DFT results

| Crystal | Space group | System | experiment | Theory | Remark | Calculated energy band gap [eV] |
|---|---|---|---|---|---|---|
| Gd2S3-type Y2O3 | Pnma | - | Y2O3 (cubic, Ia-3): band gap 5.6 eV | HSE | - | 4.3 |
| Zn2Hg4S3Te3 | P3m1 | at 3 gigapascals | - | SCAN | - | 0.0 |
| Hf2TaNiSi4 | Pmm2 | - | - | DFT-LDA | - | 0.0 |
| Ga4Pd2CoCa | R-3m | - | - | PBEsol+DMFT | - | 0.0 |
| InAlRh2 | P-3m1 | - | - | MS2 | - | 0.0 |
| tetragonal bilayer strontium ruthenate | - | - | - | AM05 | - | 0.0 |
| C2H5NO2 | P2_1 | at 4 gigapascals | - | revM06 | - | 9.1 |
| Sr2UCdO6 | Fm-3m | - | - | LDA+U | - | 2.9 |
| AsS2 | P-3m1 | - | - | SCAN+rVV10 | - | 0.0 |
| Ru4Sc3Sb | R-3m | - | - | PBEsol+DMFT | - | 0.0 |
| VKSe2O8 | C2/m | - | - | sX-LDA | - | 3.9 |
| SnIn2ZnP4 | Amm2 | - | - | WC | - | 0.0 |
| Al4Au2PtPdSr2 | Amm2 | - | - | HSE03+SOC | - | 0.0 |
| Ga2In2AsSb3 | R-3m | - | - | r2SCAN+SOC | - | 0.0 |
| lacunar spinel GaNb4S8 | - | at 4 gigapascals | GaNb4S8 (cubic lacunar spinel, F-43m) at ambient pressure: band gap 0.13 eV (single crystal, 300 K, infrared reflectivity) | TM | - | 0.0 |
| C8H12P4 | P-1 | - | - | r2SCAN+D3(BJ) | - | 2.4 |
| Ti5C4 | I4/m | - | - | PBEsol+DMFT | - | 0.0 |
| PdSe2Br6 | P-1 | - | - | HSEsol | - | 2.2 |
| AlGaInSb3 | Cm | - | - | TPSSh | doubtful: the k-mesh, or the interpolation on it, may be too coarse | 0.9 |
| Al3In3P2Sb3As | P1 | - | - | r²SCAN | - | 0.8 |
| Sn2GeSi5 | Amm2 | - | - | r²SCAN | - | 0.5 |
| InNiAu2Co | P3m1 | constrained to the CoAu2AgIn lattice | - | r²SCAN | - | 0.0 |
| C2H6N10S2 | P-1 | under biaxial strain of +1% in the (001) plane | - | PBE0-1/3 | - | 4.8 |
| AlV2B2 | Cmmm | constrained to the Mn2AlB2 lattice | - | DFT-LDA | - | 0.0 |